DFT results

At the HSE level, AlGeTaO6 (space group P42nm) (+1% [001] uniaxial strain) shows a calculated band-gap energy of 3.69 eV. According to HSE, SiGe (space group R3m) has a calculated band-gap energy of 1.06 eV. In experiments on Si0.5Ge0.5 (alloy, amorphous), the optical gap is 1.43 eV (film, hydrogenated a-Si,Ge:H, about 50 at.% Ge, magnetron sputtered, Tauc plot). According to HSE06@PBE, SnMg2SiN4 (space group I-4) (-1% [001] uniaxial strain) has a calculated band-gap energy of 3.39 eV. At the AM05 level, AlYCu2 intermetallic (space group Fm-3m) (with the lattice vectors of AlYAg2) shows a calculated band-gap energy of 0.00 eV. At the GW (G₀W₀@HSE06) level, ZrCdSi2O7 (space group C2) (-3% [100] uniaxial strain) shows a calculated band-gap energy of 6.50 eV. At the r²SCAN level, C7H5P (space group Pc) (+1% uniaxial deformation along [010], cell otherwise fixed) (remark: doubtful: the cell may not be fully relaxed) shows a calculated band-gap energy of 3.17 eV. At the HSE level, Ta8Ni3Pt intermetallic (space group Ibam) shows a calculated band-gap energy of 0.00 eV. According to LDA, AlSrGeH (space group P3m1) (+2% (10-10) biaxial strain) has a calculated band-gap energy of 0.40 eV. According to HSE, LaCuS3 (space group R-3c) has a calculated band-gap energy of 0.00 eV. At the HSE level, Al2AgS3I (space group Cm) shows a calculated band-gap energy of 2.87 eV. According to HSE, the platinum mercury fluoride PtHgF6 (space group R-3) (+1.6% uniaxial deformation along [0001], cell otherwise fixed) has a calculated band-gap energy of 3.62 eV. According to r2SCAN+D3(BJ), In2Si2O7 (space group C2/m) has a calculated band-gap energy of 3.57 eV. At the LDA level, TaMnCo2 (space group P4/mmm) (spins parallel) shows a calculated band-gap energy of 0.00 eV. According to PBEsol+U, BaTaO3 (space group Pm-3m) has a calculated band-gap energy of 0.00 eV. According to LDA, Zn2Ga3AlO8 (space group R-3m) has a calculated band-gap energy of 2.86 eV. According to HSE, brannerite-type zinc metavanadate (+1% [001] uniaxial strain) has a calculated band-gap energy of 3.68 eV. When unstrained ZnV2O6 (C2/m) is measured, the band gap is 2.09 eV (powder, diffuse reflectance).